Benchmark for La3NiInS7 (P63)

Volume: calculated: r²SCAN 23.57 Å³/atom | expt.: 23.34 Å³/atom (173 K, diffraction)